HfSi (space group Fm-3m) / r2SCAN-L / average volume per atom 19.1 Å3/atom; vs lab value: HfSi (Pnma): volume 16.97 Å³/atom (diffraction)
rhombohedral Ti2Se3 (space group #167) / r2SCAN meta-GGA / average volume per atom 20.7 Å3/atom
Mg2ZnCdS4 (space group Cm) / SevenNet-0 (machine-learned potential) / average volume per atom 23.1 Å3/atom
monoclinic Ga2Ag8Sb (space group #12) / DFT (PBEsol) / average volume per atom 17.2 Å3/atom
monoclinic In4BiLa3O12 (space group #6) / DFT (PBEsol) / average volume per atom 13.9 Å3/atom
orthorhombic Zr2TeSe (space group #38) / HSE06 hybrid DFT / average volume per atom 21.6 Å3/atom
Cs3Rb2CuBi2 (space group R-3m) / PET-OMat-S (machine-learned potential) / average volume per atom 46.1 Å3/atom
tetragonal Al2Ir2La (space group #129) / PET-OMat-S (machine-learned potential) / average volume per atom 19.1 Å3/atom
GeSb2Te4 (space group R3m) / rev-vdW-DF2 / average volume per atom 31.2 Å3/atom
luzonite Ga3AlAs4 / PET-MAD-S 1.6 (machine-learned potential) / average volume per atom 22.8 Å3/atom
tetragonal AgLiK2Se2 (space group #115) / DFT (PBEsol) / average volume per atom 24.6 Å3/atom
MgAlGaSe2Te2 (space group C2) / PET-OMat-S+D3(BJ) (machine-learned potential) / average volume per atom 28.1 Å3/atom
monoclinic VNbZrGe6 (space group #3) / r2SCAN meta-GGA / average volume per atom 16.2 Å3/atom
monoclinic Rh8RuOs (space group #10) / HSE06 hybrid DFT / average volume per atom 13.5 Å3/atom
VWGe4 (space group P4/mmm) / r2SCAN meta-GGA / average volume per atom 14.8 Å3/atom
monoclinic Mo8Cr2NbTa (space group #12) / DFT (PBEsol) / average volume per atom 15.0 Å3/atom